Calculated properties

Experiment gives CuCrO2 (R-3m) at ambient pressure a volume of 10.91 Å³/atom (diffraction). When CuCrO2 (space group Cmcm) (at 6 GPa) is calculated with r2SCAN meta-GGA, the volume is 10.4 Å³ per atom.
We ran MS-PBEl on LiNbO3-type ZnGeO3 (space group R3c) and found that its volume is 9.8 Å³ per atom.
As measured, ZnO (P63mc) has a volume of 11.90 Å³/atom (293 K, diffraction). When tetragonal ZnO (space group P4_2/mnm) is calculated with PET-OMAD-S (machine-learned potential), the volume is 12.3 Å³ per atom.
When Hf3RuZn2 (space group P4/mmm) is calculated with r2SCAN meta-GGA, the volume is 17.4 Å³ per atom.
When tetragonal Cu2YLaO2Te2 (space group P4mm) is calculated with DFT (PBEsol), the volume is 18.8 Å³ per atom.
We ran DFT (PBEsol) on cubic In4CdMgO8 (space group F-43m) and found that its volume is 13.4 Å³ per atom.
When monoclinic GaCl2I (space group C2/m) (at 3 GPa) is calculated with optPBE-vdW, the volume is 28.8 Å³ per atom.
When rhombohedral Zn4PbS4Te (space group R3m) is calculated with HSE06 hybrid DFT, the volume is 24.2 Å³ per atom.
We ran DFT (PBEsol) on pyrochlore V2Lu2O7 (space group Fd-3m) (at 9 GPa) and found that its volume is 10.5 Å³ per atom.
We ran r2SCAN meta-GGA on Y3TaN4 (space group Cmmm) and found that its volume is 13.2 Å³ per atom.
We ran r2SCAN meta-GGA on trigonal Al6P3AsSb2 (space group P3m1) (-0.5% uniaxial strain along [0001]) and found that its volume is 23.6 Å³ per atom.
We ran GFN1-xTB (tight binding) on rhombohedral In4NAs3 (space group R3m) (-1.6% biaxial strain in the (0001) plane) and found that its volume is 24.2 Å³ per atom.
When tetragonal Al3Cu3NbW (space group P4mm) is calculated with PET-OMAD-S (machine-learned potential), the volume is 14.1 Å³ per atom.
When triclinic W2BiAgO8 (space group P-1) is calculated with HSEsol, the volume is 13.3 Å³ per atom.
We ran r2SCAN+SOC on MoSnO4 (space group P213) (+3% biaxial strain in the (001) plane) and found that its volume is 17.2 Å³ per atom.
We ran AM05 on orthorhombic Ga2Te3 (space group Imm2) and found that its volume is 32.0 Å³ per atom.
We ran DFT (PBEsol) on tetragonal ZnCuAg2 (space group P4mm) and found that its volume is 14.5 Å³ per atom.
When RbCaSbI6 (space group P312) (+0.75% biaxial strain in the (0001) plane) is calculated with SG4, the volume is 49.1 Å³ per atom.
When trigonal YLa2O3 (space group P-3m1) (+1.2% biaxial strain in the (0001) plane) is calculated with r2SCAN meta-GGA, the volume is 16.1 Å³ per atom.
We ran MS0 on monoclinic WMo2Ti3B6 (space group C2) and found that its volume is 10.2 Å³ per atom.
When cubic TaZr3C (space group Pm-3m) is calculated with HSE06 hybrid DFT, the volume is 18.7 Å³ per atom.
We ran DFT (PBEsol) on tetragonal AlGaZr (space group P4/nmm) and found that its volume is 17.6 Å³ per atom.
When unstrained OsB2 (Pmmn) is measured, the volume is 9.14 Å³/atom (diffraction). We ran HSEsol on RuB2-type OsB2 (-1% biaxial strain in the (001) plane) and found that its volume is 8.8 Å³ per atom.
When orthorhombic GaMgAsO (space group Pca2_1) is calculated with DFT (PBEsol), the volume is 16.8 Å³ per atom.
We ran N12 on hexagonal MoTa5N6 (space group P-6) and found that its volume is 11.0 Å³ per atom.
When monoclinic Ga2Ag2TeSe3 (space group C2) is calculated with DFT-LDA, the volume is 24.8 Å³ per atom.
When tetragonal AlGa2ScN4 (space group P-4m2) (-1% biaxial strain in the (110) plane) is calculated with MACE-MPA-0 (machine-learned potential), the volume is 11.9 Å³ per atom.
We ran r2SCAN meta-GGA on monoclinic Sr4GeTeI2 (space group P2/m) (+3% uniaxial strain along [100]) and found that its volume is 39.5 Å³ per atom.
We ran HSE06 hybrid DFT on tetragonal Ga2Ru3W (space group P4/mmm) and found that its volume is 13.8 Å³ per atom.
We ran rVV10 on rhombohedral VSe2 (space group R-3m) and found that its volume is 21.2 Å³ per atom.
We ran r2SCAN meta-GGA on Pb3Ge2Si (space group Imm2) and found that its volume is 31.0 Å³ per atom.
We ran r2SCAN meta-GGA on trigonal CuNiIr (space group P3m1) and found that its volume is 12.4 Å³ per atom.